ilmenite-type NiTiO3; HSE03; largest spin moment on one atom: 1.705 μB [observed: ordered moment 2.25 μB (ilmenite, for Ni)]
L12 TiZn3 (Pm-3m); GGA-PBEsol; lattice constant a: 3.850 Å; density: 7.098 g/cm³; mean distance to the nearest neighbour: 2.723 Å; shortest distance between two atoms: 2.723 Å [observed: a = 3.94 Å (L1_2)]
MgGeO3 (#155); r²SCAN; volume: 10 Å³ per atom [observed: MgGeO3 (C2/c): volume 10.88 Å³/atom (293 K, diffraction)]
MgIn5 (P-62m); r²SCAN; calculated band gap: 0.0 eV
GaAl3AsSb3 (#160), (11-20) surface plane, 6.5 Å thin film; GGA-PBE; electron affinity: 4.8 eV
WSSe (#160), sheet, 1 monolayer; PBE+D3(BJ) (remark: doubtful); ionization potential: 5.0 eV
InGaN2 (#31), (100) surface plane, 8.5 Å thin film; PBE+D3(BJ); ionization potential: 5.5 eV
Ta7W (Im-3m), neutral W vacancy, 32-atom cell; GGA-PBE; density of states within about 0.4 eV of the Fermi level: 1.199 states/eV per atom
Ni2Cu3, (001) film, about 12 Å thick ({110} on the underlying cubic axes), with Rh for the outermost Cu; vdW-DF-C09; density of states within about 0.2 eV of the Fermi level: 1.255 states/eV per atom; spin polarisation near the Fermi level: -22.23 %; largest spin moment on one atom: 0.514 μB
3R-AgRhO2, (11-20) surface plane, 4.7 Å thin film; GGA-PBE; work function: 4.5 eV
ZnGeAsP (#24); SCAN (remark: doubtful: it includes the strain energy of another functional's geometry); formation energy: -0.2 eV per atom
In5P4As (#44), (100) surface plane, 8.5 Å thin film; PBE+D3(BJ) (remark: doubtful: it includes the strain energy of another functional's geometry); surface energy: 0.7 J/m²
bcc Mo; r²SCAN; volume: 16 Å³ per atom [observed: volume 15.57 Å³/atom (diffraction)]
TiMoS4 (#187), As_S (next to 3 Ti), 1 of 16 replaced; DFT-LDA; density of states within about 0.4 eV of the Fermi level: 0.333 states/eV per atom
FeNiC2O6 (#148); GGA-PBEsol; density: 4.297 g/cm³; mean distance to the nearest neighbour: 1.451 Å; lattice constant a: 4.621 Å; lattice constant c: 14.71 Å; mean distance from Fe to its 6 nearest neighbours: 2.086 Å; mean distance from Ni to its 6 nearest neighbours: 2.067 Å
InAlPAs (P3m1), (11-20) surface, 6.2 Å film; GGA-PBE; electron affinity: 4.4 eV
L10 AuCu (#123); GGA-PBEsol; lattice constant a: 2.845 Å; lattice constant c: 3.565 Å; density: 14.99 g/cm³; mean distance to the nearest neighbour: 2.688 Å; shortest distance between two atoms: 2.688 Å [observed: a = 2.8, c = 3.67 Å (diffraction); AuCu (tetra-auricupride, P4/mmm): density 15.03 g/cm³]
Pd5AuAl9 (#12), near pair; r²SCAN; density of states within about 0.4 eV of the Fermi level: 0.207 states/eV per atom; interaction energy of the pair (negative for attraction): 0.102 eV
Na3SbSeS3 (#160), Mo_Sb, 1 of 4 replaced; r2SCAN+rVV10 (remark: doubtful: it includes the strain energy of another functional's geometry); substitution energy: -0.5 eV
polar orthorhombic HfO2 (#29), (100) surface plane, 5.2 Å thin film; GGA-PBE; electron affinity: 3.1 eV [observed: HfO2 (phase not stated): electron affinity 2.5 eV]
CrTe, (10-10) film, around 10 angstroms thick, outermost tellurium swapped out for selenium; DFT-LDA; net magnetic moment: 1.9 μB per atom
Li8ZrO6 (#148), N_O, dopant: N, 16.7%; HSE06@PBE; calculated widest gap near the Fermi level: 3.356 eV; calculated gap between filled and empty levels: 1.982 eV; net spin moment of the cell: 1 μB; largest spin moment on one atom: 0.262 μB
SrCaSbI (#123), (110) surface plane, 13.2 Å thin film; PBE+D3(BJ); electron affinity: 3.2 eV
YSc2AlN4 (#10), Y_Sc^0 (site 1 of 2), 32-atom cell, chemical potentials of the pure elements; GGA-PBEsol (remark: doubtful: the cell's symmetry or starting geometry may have kept it from a lower structure); formation energy: 1.3 eV
In2SSe2, Pb_In (next to 1 S and 3 Se) in a sheet, dopant: Pb, 12.5%; GGA-PBE (remark: doubtful: the moment doesn't fit the electron count, so bands are partly filled on this k-mesh); net spin moment of the cell: 0.556 μB; largest spin moment on one atom: 0.066 μB
Zn6Se3Te2S (#1); Stillinger-Weber (force field); volume: 23 Å³ per atom
PaSb2 (#129), (100) surface plane, 10.7 Å thin film; r²SCAN; work function: 4.2 eV
NiAgCu2 (#164), (10-10) surface plane, 6.9 Å thin film; GGA-PBE; work function: 4.8 eV
CoNi2Al3 (P4/mmm); GGA-PBEsol; lattice constant a: 2.828 Å; lattice constant c: 8.733 Å; density: 6.116 g/cm³; mean distance to the nearest neighbour: 2.469 Å; shortest distance between two atoms: 2.460 Å
Hf5Al2C3 (#166), Nb_Hf (site 3 of 3), dopant: Nb, 20%; r²SCAN; density of states within about 0.4 eV of the Fermi level: 0.287 states/eV per atom
CoFe (#166), (11-20) surface plane, 6.3 Å thin film; GGA-PBE; density of states within about 0.2 eV of the Fermi level: 1.269 states/eV per atom; spin polarisation near the Fermi level: -73.66 %; largest spin moment on one atom: 2.924 μB
α-MnTe (#194); SevenNet-l3i5 (machine-learned potential) (remark: not the ground state); formation energy: -0.1 eV per atom [observed: formation enthalpy -111.3 kJ/mol (powder, 298 K, calorimetry)]